| compound | space group | method | energy of formation [eV/atom] | observed |
|---|---|---|---|---|
| sodalite-type Ca4Al6WO16 | I-43m, cubic | r²SCAN | -3.19 | - |
| A15 Cr3Ir | - | SCAN | -0.10 | - |
| cristobalite-type boron phosphate | I-4, tetragonal | rev-vdW-DF2 | -2.38 | - |
| orthorhombic Mn3B4 | Immm, orthorhombic | r²SCAN | -0.39 | formation enthalpy -236.4 kJ/mol (orthorhombic, 298 K) |
| cubic GeTe | Fm-3m | RPBE | -0.04 | GeTe (R3m): formation enthalpy -7.8 kcal/mol (298 K) |
| β-CdP2 | P43212 | B3LYP | -0.24 | - |
| monoclinic BaSnS2 | P21/c, monoclinic | r2SCANh | -1.53 | - |
| Cd4P2I3 | Pbca | MS2 | -0.30 | - |
| A15 Mo3Ga | - | RPBE | -0.15 | formation enthalpy -66.4 kJ/mol (powder, high-temperature direct synthesis calorimetry) |
| tetragonal CeRu2Si2 | I4/mmm, tetragonal | AM05 | -0.88 | - |
| LuNi | Pnma | HSEsol | -0.47 | formation enthalpy -94.59 kJ/mol (powder, high-temperature direct synthesis calorimetry) |
| NaBO2 | R-3c | RPBE | -2.15 | formation enthalpy -977 kJ/mol (298.15 K) |